Computed values

compound; symmetry; case; method; remark; result; experimental value
InCu7O4; P2/m; -1.5% uniaxial strain along [001]; PBE; doubtful: the gap is so narrow that the bands may be inverted; electron effective mass m* 0.21 mₑ; -
SnVGe2; P-4m2; -; PBEsol; -; "DOS within ~0.2 eV of EF 0.726 states/eV per atom; ⟨vF⟩ 2.305 10⁵ m/s; spin polarization near EF 79.66 %; maximum site-projected spin moment 0.923 Bohr magnetons"; -
ordered In0.5Ga0.5Se0.5Te0.5; -; isolated sheet; PBE; -; calculated E_gap 1.49 eV; -
tetragonal perovskite PbTiO3; -; +3% uniaxial strain along [100]; PET-OMAD-S (machine-learned potential); doubtful: the cells may differ in a second way, such as a distortion that only some of them made, so their differences needn't come from the stated change; "strain-induced change in total energy 3.456 meV per atom; σ_uniaxial (tensile > 0) 0.666 GPa"; -
ordered Sn0.25Ge0.75O2; C2/m; +1% uniaxial strain along [001]; LDA; -; "maximum first-shell Sn–neighbour separation r_max 2.029 Å; average transverse strain -0.370 %"; -
BaSrTi2O6; Fm-3m; +3% uniaxial strain along [111]; PBEsol; doubtful; harmonic mean of the directional hole effective masses 1.143 mₑ; -
AlB2N3; Cmc21; -1.6% biaxial strain in the (010) plane; r2SCAN; doubtful; harmonic mean of the directional hole effective masses 1.130 mₑ; -
ordered MoSe0.5Te1.5; P3m1; +1.5% uniaxial strain along [11-20], other dimensions held; LDA; -; calculated min. direct gap 0.796 eV; -
ordered Hf0.75Zr0.25O2; Amm2; -0.75% biaxial strain in the (010) plane; PBEsol; -; "a-axis lattice constant 3.534 Å; lattice constant b 7.163 Å; cell length c 10.21 Å; ρ 9.698 g/cm3; mean nearest-neighbour (NN) spacing 2.061 Å; shortest Hf nearest-neighbour distance 2.053 Å"; -
BaNaAgSnSe4; C2; at 2 GPa; PBEsol; -; calculated E_gap 0.60 eV; -
Hf2SnSiO8; I-4m2; -3% biaxial strain in the (110) plane; r2SCAN; -; "a-axis lattice constant 6.704 Å; cell length c 6.185 Å; ρ 7.564 g/cm3; mean nearest-neighbour (NN) spacing 1.819 Å; shortest Sn nearest-neighbour distance 1.893 Å; maximum first-shell Sn–neighbour separation r_max 1.893 Å"; -
Sr2CdGeO5; Pmm2; -; PBE; -; DOS within ~0.2 eV of EF 0.143 states/eV per atom; -
MgZr2N3Cl; P4/mmm; -; MACE-MPA-0 (machine-learned potential); -; "Hill shear modulus 70.34 GPa; Young's modulus (Voigt–Reuss–Hill average) 182.6 GPa; c11 317.1 GPa; c12 73.16 GPa; c13 45.12 GPa; c33 398.9 GPa"; -
Sr2TiN2Br2; I4/mmm; at 10 GPa; LDA; doubtful: the gap is so narrow that the bands may be crossed or inverted; calculated E_gap 0.14 eV; -
KInH2O2; Amm2; -; WC; -; harmonic mean of the directional hole effective masses 0.376 mₑ; -
MgZn2O3; Cm; +1% uniaxial strain along [010]; rigid-ion Morse (force field); -; cell volume per atom 11.8 Å^3/atom; -
ordered Cd0.5Zn0.5O; P4/nmm; on the lattice of SnZnO2; LDA; -; DOS within ~0.2 eV of EF 0.278 states/eV per atom; -
TaTi3Si2Ge2; Pmmm; +3% uniaxial strain along [010]; r2SCAN; -; "a-axis lattice constant 3.637 Å; lattice constant b 4.703 Å; cell length c 7.406 Å; ρ 6.894 g/cm3; mean nearest-neighbour (NN) spacing 2.588 Å; shortest Ta nearest-neighbour distance 2.624 Å"; -
Ba3EuF8; P4mm; -; PBE+U; -; maximum site-projected spin moment 6.740 Bohr magnetons; -
tavorite LiHFePO5; -; no spin; PBE; doubtful; calculated E_gap 0.00 eV; -
ordered In0.5Al0.5P0.5As0.5; Pmm2; -; HSE06@PBE; -; calculated min. direct gap 1.820 eV; -
ordered InGa0.5Al0.5S3; Cm; -; PBEsol; -; electron effective mass m* 0.44 mₑ; -
Cr3Ga; Pm-3n; -; PBEsol; -; "ρ 7.982 g/cm3; mean nearest-neighbour (NN) spacing 2.340 Å; a-axis lattice constant 4.545 Å; mean distance d_avg of the 14 nearest atoms from the Cr site 2.641 Å"; a = 4.645 Å (Cr3Si type)
Al2NP; R3m; -1.5% biaxial strain in the (0001) plane; CHGNet 0.3.0 (machine-learned potential); "doubtful: it relaxed to a cell whose proportions differ from the given one's by over 8%; without LO-TO splitting"; highest phonon wavenumber at q = 0 (without LO–TO splitting) 475 1/cm; -
CsLaCl4; R-3m; -; SevenNet-0 (machine-learned potential); -; cell volume per atom 34.6 Å^3/atom; -
TaVMoO8; P1; P1 order with 100% unlike pairs; r²SCAN+rVV10; -; harmonic mean of the directional hole effective masses 2.008 mₑ; -
ordered WS1.5Se0.5; -; isolated sheet, +4% uniaxial strain along a shortest lattice vector; PBE; -; "a-axis lattice constant 3.347 Å; lattice constant b 5.519 Å; mean nearest-neighbour (NN) spacing 2.428 Å; separation of the outermost nuclei along the surface normal 3.268 Å; shortest Se nearest-neighbour distance 2.536 Å; maximum first-shell Se–neighbour separation r_max 2.565 Å"; -
WNi; P4/mmm; -3.6% biaxial strain in the (001) plane; PBE; -; cell volume per atom 13.1 Å^3/atom; -
GeAs2S2Te2; I-4m2; on the lattice of GeSb2S2Te2; PBE; -; DOS within ~0.2 eV of EF 0.395 states/eV per atom; -
orthorhombic LaCrO3; -; spins alternating (010) planes; PBE; -; cell volume per atom 12.0 Å^3/atom; LaCrO3 (Pnma): volume = 11.71 Å³/atom (298 K, diffraction)
MgGa3; Pm-3m; on the lattice of LuGa3; BLYP; -; compression modulus 38 GPa; -
KScCd2F8; Cm; -; r2SCAN; -; calculated E_gap 4.26 eV; -